With CHGNet 0.3.0 (machine-learned potential), we obtain for orthorhombic NaNbO3 (space group #62) an average volume per atom of 12.3 Å³ per atom. In the lab, NaNbO3 (Pbcm) shows a volume of 11.89 Å³/atom (diffraction). Calculations on monoclinic Ni3Cu3Sn2 (space group #6) (-1.5% isotropic strain within the (001) plane) with PET-OMat-S (machine-learned potential) yield an average volume per atom of 13.4 Å³ per atom. With BKS (force field), we obtain for SiO2 (space group C2) an average volume per atom of 17.6 Å³ per atom. As measured, SiO2 (P3221) has a volume of 12.56 Å³/atom (diffraction). With DFT-r2SCAN, we obtain for trigonal ordered Mo0.5W0.5N (space group #164) an average volume per atom of 10.0 Å³ per atom. With PBE+D3(BJ), we obtain for hexagonal TaW2MoSe8 (space group #187) an average volume per atom of 20.2 Å³ per atom. Calculations on rhombohedral CoNiSi4 (space group #166) (+2% isotropic strain within the (10-10) plane) with CHGNet 0.3.0 (machine-learned potential) yield an average volume per atom of 13.2 Å³ per atom. With SevenNet-l3i5 (machine-learned potential), we obtain for Li2SrNb2O7 (space group I4/mmm) (+1% uniaxial strain along [001]) an average volume per atom of 12.5 Å³ per atom. In experiments on unstrained Li2SrNb2O7 (I4/mmm), the volume is 11.76 Å³/atom (diffraction). Calculations on Zr2V2WMo (space group C2/m) with SevenNet-0 (machine-learned potential) yield an average volume per atom of 17.7 Å³ per atom. With DFT (LDA), we obtain for orthorhombic Ga2B2N3As (space group #25) (pressurized to 2 GPa) an average volume per atom of 12.8 Å³ per atom. Calculations on monoclinic HfSiP2I2 (space group #6) (pressurized to 0.5 GPa) with r²SCAN+D3(BJ) yield an average volume per atom of 28.8 Å³ per atom. With DFT-PBEsol, we obtain for YGa3N4 (space group P3m1) an average volume per atom of 12.9 Å³ per atom. With r²SCAN+D3(BJ), we obtain for orthorhombic NbMo3S8 (space group #25) (-1.2% isotropic strain within the (010) plane) an average volume per atom of 17.8 Å³ per atom. Calculations on orthorhombic AlB2Sb3 (space group #42) with rev-vdW-DF2 yield an average volume per atom of 25.4 Å³ per atom. Calculations on LiAg2 (space group Fd-3m) with vdW-DF-cx yield an average volume per atom of 18.9 Å³ per atom. Calculations on tetragonal InGa6AlN8 (space group #111) (-1.2% isotropic strain within the (001) plane) with MACE-MPA-0+D3(BJ) (machine-learned potential) yield an average volume per atom of 11.6 Å³ per atom. Calculations on CsCl-type LiAu (space group #221) with DFT-PBE yield an average volume per atom of 15.5 Å³ per atom. With MACE-MPA-0 (machine-learned potential), we obtain for Ni-diopside (CaNiSi2O6) (-1% axial strain in the [001] direction) an average volume per atom of 11.3 Å³ per atom. In experiments on unstrained CaNiSi2O6 (C2/c), the volume is 10.88 Å³/atom (diffraction). With DFT-PBEsol, we obtain for tetragonal Sr2ZrTiO6 (space group #87) (-1.5% axial strain in the [110] direction) an average volume per atom of 12.6 Å³ per atom. With PET-OMat-S (machine-learned potential), we obtain for trigonal NbWMoC3 (space group #156) an average volume per atom of 10.9 Å³ per atom. With PBE+D3(BJ), we obtain for hexagonal NbMo2ReS8 (space group #187) (-2.25% isotropic strain within the (0001) plane) an average volume per atom of 16.9 Å³ per atom. Calculations on monoclinic ScInYGaN4 (space group #10) with DFT-PBEsol yield an average volume per atom of 12.1 Å³ per atom. With DFT-r2SCAN, we obtain for monoclinic YScIn2N4 (space group #6) (+3% isotropic strain within the (001) plane) an average volume per atom of 13.4 Å³ per atom. Calculations on rhombohedral ordered In0.8Al0.2Sb (space group #160) with DFT (LDA) yield an average volume per atom of 32.9 Å³ per atom. With GFN1-xTB (tight binding), we obtain for hexagonal WS3 (space group #191) an average volume per atom of 27.6 Å³ per atom. Calculations on GaP with DFT-PBEsol yield an average volume per atom of 20.1 Å³ per atom. Experimentally, GaP (F-43m) has a volume of 20.24 Å³/atom (diffraction). Calculations on LaAgO2 (space group R-3m) (at 10 GPa) with PET-OMAD-S (machine-learned potential) (remark: doubtful: it relaxed to a cell whose proportions differ from the given one's by over 8%) yield an average volume per atom of 17.3 Å³ per atom. With PET-OMat-S (machine-learned potential), we obtain for hexagonal BaReO3 (space group #194) an average volume per atom of 15.4 Å³ per atom. With r²SCAN+D3(BJ), we obtain for monoclinic HfPtSe4 (space group #10) (+1% isotropic strain within the (100) plane) an average volume per atom of 23.7 Å³ per atom. Calculations on trigonal Cd2Pb2S3Se (space group #156) with PW91 yield an average volume per atom of 31.2 Å³ per atom. Calculations on SrCaTi2O6 (space group P4/mmm) with SevenNet-l3i5+D3(BJ) (machine-learned potential) yield an average volume per atom of 11.8 Å³ per atom. Calculations on cubic Li8MgMn3Ni4 (space group #215) with DFT-PBE yield an average volume per atom of 13.3 Å³ per atom. With MACE-MPA-0 (machine-learned potential), we obtain for orthorhombic SrAl2HfO6 (space group #44) (+1.6% isotropic strain within the (001) plane) an average volume per atom of 10.9 Å³ per atom.